First-principles data

[SCAN] tantalum phosphide (I41md): formation energy = -0.97 eV/atom
[mBEEF] SrPtZn (P-6m2) (remark: doubtful): mean Fermi velocity = 6.577 10⁵ m/s
[PBEsol] L21 YAu2In: volume = 20.4 Å³/atom; vs observed: volume = 20.47 Å³/atom (diffraction)
[r2SCAN] PdNi3Si4 (Amm2), +1% biaxial strain in the (100) plane: volume = 12.1 Å³/atom
[r2SCAN+SOC] TaW3Ru2 (Cmm2): calculated band gap = 0.00 eV
[HISS] YZn6Sb (P4/mmm): density of states within about 0.2 eV of the Fermi level = 0.358 states/eV per atom
[LDA] GeSb4STe6 (P-3m1) (remark: doubtful: the gap is so narrow that the bands may be inverted): mean electron effective mass = 0.10 m_e
[PBEsol] AuAg2 (C2/m): density of states within about 0.4 eV of the Fermi level = 0.248 states/eV per atom
[r2SCAN] ZrZn3 (P63/mmc): phonon-limited resistivity at 300 K = 33.0 μΩ cm
[PBEsol] Mg2ZrLi (P4/mmm): volume = 20.8 Å³/atom
[optPBE-vdW] KNaOsO4 (I-4): formation energy = -1.50 eV/atom
[OFR2] Ta2GeC (P63/mmc): volume = 14.1 Å³/atom
[HSE06] Ca3SeC3 (P-6m2), ε_[0001] = -2.25%, uniaxial: mean transverse strain = 0.270 %
[Stillinger-Weber (force field)] Cd5S3Se2 (I-4m2), ε_[001] = -1%, uniaxial: lowest optical phonon at the zone centre (negative if imaginary) = 62.43 cm⁻¹
[r2SCAN] LiZrIrSn (F-43m): hole mass (harmonic mean over directions) = 0.637 m_e
[rVV10] InGaBr6 (C2): formation energy = -1.04 eV/atom
[r2SCAN] Ti2TaNbGe2 (P-4m2), fixed Sc2TaNbGe2 cell: resistivity times mean free path, ρλ (along c) = 21.88 10⁻¹⁶ Ω m²
[LDA] α-O (C2/m), at 3 GPa: lowest optical phonon at the zone centre (negative if imaginary) = 190.6 cm⁻¹
[SCAN+rVV10] Zr2VMo2 (R-3m): calculated band gap = 0.00 eV
[PBEsol] Sr2SbBr (R-3m) (remark: doubtful): static dielectric constant = 15.2
[DSH+SOC] MgCdZn2S4 (R3m): calculated smallest direct gap = 3.478 eV
[r2SCAN+rVV10] GeBi4STe6 (P-3m1): hole mass (harmonic mean over directions) = 0.187 m_e
[r2SCAN] Ti2RuMoN2 (Imm2): formation energy = -0.87 eV/atom
[PET-OMat-S (machine-learned potential)] MnCoNiMg (F-43m): volume = 12.5 Å³/atom